When MnAl2Te4 [I-42m] is calculated with DFT (r2SCAN), the largest local moment is 4.38 μB, the μ_0M_s is 0.00 T and the E(lowest non-FM order) − E(FM) is -7 meV per magnetic atom.
We ran r2SCAN+rVV10 on Au2I3K [No. 12] and found that its density is 5.70 g/cm^3 and its E_coh per atom is 2.68 eV per atom.
We ran DFT (r2SCAN) on Na6MgSe4 [P63mc] and found that its net magnetization is 0.00 μ_B/atom.
We ran PBE0 on BiF6Rb [No. 84] and found that its average volume per atom is 20.2 Å³ per atom. Experiment gives BiF6Rb (R-3) a volume of 16.93 Å³/atom (diffraction).
When Fe2Li4O9Zr2 [No. 65] (compare: mixture) is calculated with DFT-PBEsol, the volume calculated with the PBEsol functional is 10.81 Å³ per atom, the PBEsol formation enthalpy ΔH_f at 0 K is -2.329 eV per atom and the PBEsol max. site moment is 3.51 μB.
We ran DFT (r2SCAN) on PbSO4 [I-42m] and found that its decomposition energy (negative if stable) is 10 meV atom⁻¹.
We ran hybrid DFT (HSE06) on ClO4Rb [No. 141] and found that its net magnetization is 0.00 μ_B/atom.
We ran hybrid DFT (HSE06) on Li2S3Ti [No. 12] and found that its theoretical energy gap is 1.63 eV.
When high-pressure Ama2 BH4Li is calculated with DFT (r2SCAN), the net magnetization is 0.00 μ_B/atom.
We ran DFT (r2SCAN) on Al8Fe4Sc [No. 139] and found that its net magnetization is 0.51 μ_B/atom.
When BaNNbO2 [No. 99] is calculated with hybrid DFT (HSE06), the HSE06 bulk modulus is 90 GPa, the modulus of rigidity from HSE06 is 57 GPa and the HSE06 Young's modulus is 141 GPa.
We ran hybrid DFT (HSE06) on alpha-CdO4S and found that its theoretical energy gap is 5.33 eV.
When MnFe3 [P63/mmc] (no spin) is calculated with DFT-PBE, the bulk modulus K is 292 GPa.
When Ir4KP2Zn2 [No. 123] is calculated with DFT (r2SCAN), the theoretical energy gap is 0.00 eV.
When Li3CrTcO5 [P1] is calculated with r2SCAN+rVV10, the density is 4.85 g/cm^3, the decomposition energy (negative if stable) is 43 meV atom⁻¹ and the E_coh per atom is 5.12 eV per atom.
When Nb7Sb [No. 229] is calculated with DFT-PBE, the density is 8.70 g/cm^3, the decomposition energy (negative if stable) is 54 meV atom⁻¹, the E_coh per atom is 6.54 eV per atom and the density of states at the Fermi energy is 0.71 per eV per atom.
We ran r2SCAN+U+rVV10 on ClFeHO [No. 36] (remark: the magnetic order is undecided) and found that its largest local moment is 3.47 μB, its μ_0M_s is 0.90 T and its E(lowest non-FM order) − E(FM) is 0.0 meV per magnetic atom.
When CsTiCl4 [P4/mmm] is calculated with r2SCAN+U+rVV10, the largest local moment is 0.82 μB, the μ_0M_s is 0.00 T and the E(lowest non-FM order) − E(FM) is -26 meV per magnetic atom.
When BCsSe3Sn [No. 2] is calculated with r2SCAN+rVV10, the average volume per atom is 31.4 Å³ per atom.
We ran DFT-PBE on HgCdF4 [I41/amd] and found that its formation enthalpy is -1.78 eV per atom.
We ran PBEsol+DMFT at 600 K on TbCrO4 [Cmc21] (double counting: following, kelvin: 600) (remark: 4f levels left out) and found that its magnetic-ion share of the DMFT DOS at the gap edge where that share is smaller (0 if gapless or if a wide band sets the gap) is 0.0 %.
We ran hybrid DFT (HSE06) on BrCl2Ga [No. 12] and found that its theoretical minimum direct band gap is 4.85 eV.
When ClO4PV [No. 15] is calculated with r2SCAN+U, the formation enthalpy is -2.23 eV per atom.
When Cl3CuRb [No. 140] is calculated with r2SCAN+rVV10, the formation enthalpy is -1.45 eV per atom.
When CrO2 [R-3m] is calculated with r2SCAN+U, the average volume per atom is 10.9 Å³ per atom. Experiment gives CrO2 (P42/mnm) a volume of 9.50 Å³/atom (diffraction).
When Co2O3Sr [No. 36] is calculated with r2SCAN+U, the formation enthalpy is -1.82 eV per atom.
We ran DFT (r2SCAN) on Ce2FeGa6 [No. 225] and found that its formation enthalpy is -0.54 eV per atom.
When AuCo4Lu [No. 216] is calculated with DFT (r2SCAN), the net magnetization is 1.08 μ_B/atom.
When Os8PdRu [No. 156] (ISPIN = 1) is calculated with DFT (r2SCAN), the density is 20.42 g/cm^3, the E_coh per atom is 7.50 eV per atom and the density of states at the Fermi energy is 0.61 per eV per atom.
We ran r2SCAN+rVV10 on Sr2GaTaO6 [I4/m] and found that its theoretical energy gap is 4.63 eV.
When BBe2F7 [No. 5] is calculated with DFT (r2SCAN), the density is 2.14 g/cm^3, the decomposition energy (negative if stable) is 6 meV atom⁻¹ and the E_coh per atom is 5.29 eV per atom.
We ran DFT (r2SCAN) on F4FeRb2 [No. 139] and found that its formation enthalpy is -2.76 eV per atom.